[r2SCAN+rVV10] NbNaTe2(10-10) slab in No. 194: surface energy = 0.5 J m⁻²
[r²SCAN] Be2PN3 in No. 36: volumetric mass density = 3.23 g/cm3, energy relative to competing phases = -164 meV per atom, cohesive energy Ec = 5.39 eV atom⁻¹
[HSE06] Ge5Si3 in P63mc: E_form = 0.0 eV atom⁻¹
[r²SCAN] Cu2Nd14P6S7(10-11) slab in No. 194: surface energy = 1.5 J m⁻²
[r²SCAN] Zr2BS(10-17) slab in No. 166: surface energy = 1.5 J m⁻²
[Boltzmann equation in PET-MAD, on a structure that the potential relaxed and DFT didn't] WLaB4 in No. 55, temperature: 300: lattice thermal conductivity (LTC) along the highest-LTC direction, MLFF-based BTE, 300 K = 40.80 W/mK, MLIP-BTE phonon thermal conductivity at 300 K, minimised over all directions = 24.61 W/mK, max/min LTC anisotropy at 300 K (MLIP-BTE) = 1.66, isotropic average of κl at 300 K in the absence of isotopic disorder (MLFF-based Boltzmann transport calculation) = 32.26 W/mK, average fractional linewidth Γ/ω at T = 300 K from the phonon BTE with an ML potential = 0.54 %, wave-like tunneling fraction of κL at 300 K from the Boltzmann transport equation with a machine learning potential = 0.62 %
[r2SCAN+rVV10] AlMg2SbN4 in No. 82: bulk modulus = 149 GPa
[r²SCAN] BeWO9P2 in No. 13: calculated Eg = 2.8 eV
[Boltzmann equation in r2SCAN, with Hf's mass set to 91.2] Hf4O5N2 in No. 108, temperature: 300, mass of: Hf, mass: 91.2: directionally averaged κL at 300 K from the r2SCAN phonon BTE with one element's mass altered = 7.38 W/mK, lattice thermal conductivity along the most conductive direction at 300 K (BTE, r2SCAN, atomic mass of one element changed) = 7.71 W/mK, lattice thermal conductivity along the least conductive direction at 300 K (BTE, r2SCAN, one element's atomic mass modified) = 7.22 W/mK, κ_lat anisotropy ratio (max/min) at 300 K from the r2SCAN phonon BTE with mass substitution on a single element = 1.07, κ_lat (avg., isotopically pure, 300 K, r2SCAN-BTE, mass of one element modified) = 7.39 W/mK, mean relative phonon linewidth at 300 K (BTE, r2SCAN, one element's mass changed) = 2.60 %
[r2SCAN, Reuss's bound at 300 K] Al3Re4 in No. 139: BR (300 K, r2SCAN) = 241.9 GPa
[Boltzmann equation in r2SCAN+U] MnF4 in No. 109, temperature: 300 (remark: without scattering by spins): average lattice thermal conductivity at 300 K from the Boltzmann transport equation with r2SCAN+U = 7.91 W/mK, lattice thermal conductivity along the least conductive direction at 300 K (r2SCAN+U) = 5.67 W/mK, κ_lat anisotropy (most conductive over least conductive direction) at T = 300 K calculated with r2SCAN+U = 1.6
[a learned potential, on a structure that the potential relaxed and DFT didn't] ZnPtHf in No. 63: volume after relaxation with a machine-learning interatomic potential instead of DFT = 16.95 A^3/atom, MLIP formation energy (MLIP-relaxed structure, no DFT relaxation) = -0.873 eV atom⁻¹, machine-learned force field energy above the hull of competing phases (MLFF-optimised geometry, not optimised by DFT) = -67 meV per atom
[r2SCAN+U] chalcocyanite (CuSO4): volume = 11 A^3/atom; vs lab value: volume 11.36 Å³/atom (diffraction)
[HSEsol] Sn17Ge2 in No. 1: volume = 34 A^3/atom
[DD-r2SCANH] C-type Sc2O3: DD-r2SCANH minimum direct gap minus fundamental gap = 0.00 eV
[PBEsol] InHg in No. 221: calculated Eg = 0.0 eV; vs lab value: InHg (R-3m): band gap 0 eV (a metal, no gap)
[r²SCAN] B6TeO12 in R-3, (01-12) surface: ionization potential = 8.6 eV
[PBEsol] PtLi2Si in No. 123: volumetric mass density = 7.56 g/cm3, energy relative to competing phases = 304 meV per atom, electronic DOS g(EF) = 0.27 per eV per atom
[r²SCAN] rutile IrO2(310) slab: surface energy = 2.3 J m⁻²
[PBEsol, with HSE06's band energies] TaCu2AgTe4 in No. 111, carriers: holes: hole mobility along the highest-mobility axis (full matrix elements) = 620 cm² V⁻¹ s⁻¹, basal-plane hole mobility (tetragonal, trigonal or hexagonal crystal) = 410 cm² V⁻¹ s⁻¹, μp ∥ c (uniaxial crystal) = 620 cm² V⁻¹ s⁻¹, weighted hole mobility μ(m*_DOS/me)^(3/2) = 150 cm² V⁻¹ s⁻¹, momentum relaxation time τm for holes = 130 fs, magnitude of the Seebeck coefficient at a hole concentration of 10¹⁸ cm⁻³ in that model = 380 μV/K
[Boltzmann equation in r2SCAN, with Si's mass set to 72.6] Ge2SiO6 in No. 136, temperature: 300, grain: 20, mass of: Si, mass: 72.6: direction-averaged κL (20 nm grains, 300 K, r²SCAN phonon BTE, one element's mass changed) = 12.72 W/mK
[r²SCAN] Sc2Lu3Ge3 in No. 193: volume = 22 A^3/atom
[r²SCAN] TcTiN in No. 123: E_form = -1.3 eV atom⁻¹
[r2SCAN+U] VFeO4 in No. 12: shear elastic modulus = 47 GPa, elastic modulus (E) = 128 GPa